First-principles data

At the vdW-DF3-opt2 level, zirconium(II) fluoride in R3m, rhombohedral shows a volume of 13.8 Å³ per atom. According to vdW-DF-cx, ZnIn2TiO6 in R3, rhombohedral (-4.5% strain applied along the [0001] axis) has a volume of 11.3 Å³ per atom. According to OFR2, TiIr7 in Fm-3m (+2% biaxial strain in the (001) plane) has a volume of 14.5 Å³ per atom. According to HISS, TiAgZnIn in P4mm, tetragonal has a volume of 17.4 Å³ per atom. At the PBEsol level, half-Heusler niobium iron antimonide shows a volume of 17.0 Å³ per atom. According to MACE-MPA-0+D3(BJ) (machine-learned potential), Li2GaBS4 in I-4, tetragonal has a volume of 16.9 Å³ per atom. At the MEAM (force field) level, VPd in Pmma, orthorhombic (-0.75% strain applied along the [100] axis) shows a volume of 14.3 Å³ per atom. According to r²SCAN, V2Mn in I4/mmm, tetragonal (-1% (110) biaxial strain) has a volume of 12.0 Å³ per atom. At the r²SCAN level, ErFe2Si2 in I4/mmm, tetragonal (-1% (001) biaxial strain) (remark: doubtful: it relaxed to a cell whose proportions differ from the given one's by over 8%) shows a volume of 15.3 Å³ per atom. At the PBEsol level, Li2BaGeSe2S2 in Fmm2, orthorhombic shows a volume of 23.3 Å³ per atom. At the Stillinger-Weber (force field) level, ZnTe in F-43m (+2.25% biaxial strain in the (111) plane) shows a volume of 29.1 Å³ per atom. In the lab, unstrained ZnTe (F-43m) shows a volume of 28.22 Å³/atom (diffraction). At the r2SCAN+rVV10 level, MgLaRu2Ge2 in P4mm, tetragonal shows a volume of 19.8 Å³ per atom.